First-principles data

According to PBEsol, LuRu$_{2}$Sn (#225) has a ρ of 12.21 g/cm³, a mean nearest-neighbour (NN) spacing of 2.798 angstrom, a cell parameter a of 6.461 angstrom and an average distance from the Ru site to its 8 nearest neighbors of 2.798 angstrom.
At the r²SCAN level, B2 TiRu (#221) shows a ρ(300 K) of 5.3 μΩ-cm.
At the PBE level, L12 LaSn3 (Pm-3m) (on the lattice of LaPb3) shows a DOS within ~0.2 eV of E$_{F}$ of 0.678 states/eV per atom.
At the PBE+SOC level, TiIr$_{3}$ (#139) shows a DOS within ~0.2 eV of E$_{F}$ of 0.760 states/eV per atom and a mean carrier speed at the Fermi energy of 3.464 10⁵ m/s.
At the SevenNet-l3i5+D3(BJ) (machine-learned potential) level, KYS$_{2}$ (#166) (-0.75% biaxial strain in the (0001) plane) shows an average volume per atom of 25.0 A^3/atom. As measured, unstrained KYS2 (R-3m) has a volume of 25.54 Å³/atom (293 K, diffraction).
At the PBEsol level, LaAl3 (P63/mmc) shows an average volume per atom of 24.0 A^3/atom.
At the PBEsol level, lutetium (Lu) (#194) (+3% biaxial strain in the (0001) plane) (remark: without LO-TO splitting) shows a highest-frequency Γ mode without LO–TO splitting of 130 cm⁻¹.
According to HSEsol, ZrCoAs (#216) has a calculated band-gap energy of 1.87 eV.
At the PBEsol level, ε-zirconium dihydride (at 10 GPa) shows an average volume per atom of 8.4 A^3/atom. Experiment gives ZrH2 (I4/mmm) at ambient pressure a volume of 9.13 Å³/atom (diffraction).
At the PBEsol level, In4PN3 (P-43m) shows an isotropic aggregate V$_{P}$ of 5.143 km s⁻¹, a transverse wave speed c$_{T}$ in a polycrystalline solid of 2.585 km s⁻¹ and an elastic-constant Debye temperature T$_{D}$ of 331.2 K.
At the PBEsol level, CaCuO2 (P4/mmm) shows a ρλ perpendicular to the c-axis of 12.26 10⁻¹⁶ Ω m² and a ρ$_{0λ}$ along c of 838.4 10⁻¹⁶ Ω m².
At the r²SCAN level, In (I4/mmm) (at 1.5 GPa) (remark: doubtful) shows a ρλ perpendicular to the c-axis of 6.958 10⁻¹⁶ Ω m² and a ρ$_{0λ}$ along c of 6.916 10⁻¹⁶ Ω m².
At the PBE level, TaVC$_{2}$ (#187) shows a DOS within ~0.2 eV of E$_{F}$ of 0.584 states/eV per atom and a mean carrier speed at the Fermi energy of 4.336 10⁵ m/s.
According to SevenNet-0 (machine-learned potential), L11 PtCu (+1.5% uniaxial strain along [0001]) has a lowest q = 0 optical phonon frequency ν$_{opt}$ (minus sign if imaginary) of 95.26 cm⁻¹.
According to PBEsol, perovskite Ti$_{3}$AlC has an average volume per atom of 14.2 A^3/atom.
According to PET-OMAD-S (machine-learned potential), antifluorite sodium oxide (-1% uniaxial strain along [001]) has an average volume per atom of 14.1 A^3/atom. Experimentally, unstrained Na2O (Fm-3m) has a volume of 14.25 Å³/atom (diffraction).
At the PBEsol level, Be2Ge (Fm-3m) shows a ρ of 3.979 g/cm³, a mean nearest-neighbour (NN) spacing of 2.307 angstrom, a cell parameter a of 5.329 angstrom and an average distance from the Ge site to its 8 nearest neighbors of 2.307 angstrom.
At the WC level, zinc oxide (ZnO) (#216) (+2% biaxial strain in the (001) plane) shows a conduction-band effective mass of 0.11 m0. In experiments on unstrained ZnO (P63mc), the electron mass is 0.26 m_e (average over directions if wurtzite).
At the r²SCAN level, WMo3 (P4/mmm) shows a DOS within ~0.2 eV of E$_{F}$ of 0.480 states/eV per atom, a mean carrier speed at the Fermi energy of 4.877 10⁵ m/s, a Drude plasma energy ħω_p averaged over directions of 7.580 eV, an intraband plasma frequency ω$_{p}$ (E ∥ ab) of 7.657 eV, a bare c-axis plasma frequency ω$_{p}$,c of 7.423 eV and an orientationally averaged ρλ figure of merit of 7.390 10⁻¹⁶ Ω m².
At the PBEsol level, tetragonal lead titanate (-3% biaxial strain in the (001) plane) (remark: doubtful) shows a lattice constant c of 4.677 angstrom, a shortest bond length from O to its first coordination sphere of 1.751 angstrom and a strain perpendicular to the (001) plane of 9.799 %. As measured, unstrained PbTiO3 (tetragonal perovskite type, P4mm) has a = 3.896, c = 4.136 Å.
At the PBEsol level, zircon-type lutetium orthovanadate (#141) shows a shear modulus (VRH average) of 54.86 GPa, an E$_{VRH}$ of 146.4 GPa, an elastic modulus C$_{11}$ of 268.5 GPa, an elastic modulus C$_{12}$ of 56.18 GPa and an elastic modulus C$_{13}$ of 92.97 GPa.
At the LDA level, PtIn2 (Fm-3m) shows a calculated band-gap energy of 0.00 eV.
At the PBEsol level, TaCo$_{2}$Al (#123) (remark: doubtful) shows a λ$_{ep}$ of 0.522.
According to MACE-MPA-0 (machine-learned potential), InB2N2P (I-4m2) (remark: doubtful: it relaxed to a cell whose proportions differ from the given one's by over 8%) has an E$_{form}$ of -0.10 eV atom⁻¹.
At the PBEsol level, titanium trialuminide (TiAl$_{3}$) (#123) (remark: without LO-TO splitting) shows a highest-frequency Γ mode without LO–TO splitting of 289 cm⁻¹.
According to PET-OMAD-S (machine-learned potential), BaAlGe (#187) has an average volume per atom of 27.5 A^3/atom.
According to PBE+SOC, Au (Fm-3m) (+1.5% biaxial strain in the (110) plane) has a DOS within ~0.2 eV of E$_{F}$ of 0.295 states/eV per atom and a mean carrier speed at the Fermi energy of 12.96 10⁵ m/s.
At the PET-MAD-S 1.6 (machine-learned potential) level, inverse perovskite Ti$_{3}$InC shows an average volume per atom of 15.1 A^3/atom.
At the RPBE level, lithium oxide (Li$_{2}$O) (#225) shows a conduction-band effective mass of 0.52 m0.
At the PBEsol level, Ca$_{3}$CdHg$_{2}$ (#164) shows an E$_{form}$ of -0.54 eV atom⁻¹.
At the PBEsol level, ZrSiC$_{2}$ (#156) shows an E$_{form}$ of -0.01 eV atom⁻¹.
At the LDA (VWN) level, cubic boron arsenide (#216) (+3% biaxial strain in the (001) plane, other dimensions held) shows a calculated E$_{g}$^dir of 2.882 eV. Measurements on unstrained BAs (zinc blende, F-43m) find a smallest direct gap of 4.12 eV (300 K, spectroscopic ellipsometry).